DFT-r2SCAN predicts that KNbN2 in I-42d, tetragonal has a cell volume per atom of 18.3 Å³ per atom. DFT-r2SCAN predicts that CaBeB2O5 in P21/c has a cell volume per atom of 9.1 Å³ per atom. In the lab, CaBeB2O5 (P21/c) shows a volume of 9.16 Å³/atom (diffraction). r²SCAN+D4 predicts that mercuric bromide in R-3m, rhombohedral has a cell volume per atom of 32.4 Å³ per atom. In experiments on HgBr2 (Cmc21), the volume is 32.73 Å³/atom (diffraction). DFT-HSE06 predicts that potassium trichloride in Pnma, orthorhombic has a cell volume per atom of 29.4 Å³ per atom. DFT-PBEsol gives RbK4BH4 in Pmmn, orthorhombic a cell volume per atom of 36.7 Å³ per atom. optB86b-vdW gives ordered GeBr0.5Cl1.5 in P21/m, monoclinic a cell volume per atom of 26.2 Å³ per atom. r²SCAN+rVV10 gives LiCeNS in P4/nmm, tetragonal a cell volume per atom of 16.3 Å³ per atom. DFT-r2SCAN predicts that NaBa4Al3N6 in Im-3m has a cell volume per atom of 21.3 Å³ per atom. r²SCAN+rVV10 gives Li2ZnAl in F-43m, cubic a cell volume per atom of 14.6 Å³ per atom. DFT-r2SCAN predicts that Mo2BH in Cmcm, orthorhombic has a cell volume per atom of 9.6 Å³ per atom. rev-vdW-DF2 gives ZnICl in P42/nmc, tetragonal a cell volume per atom of 30.9 Å³ per atom. DFT-r2SCAN gives BeB2C2 in P63/mmc, hexagonal a cell volume per atom of 7.8 Å³ per atom.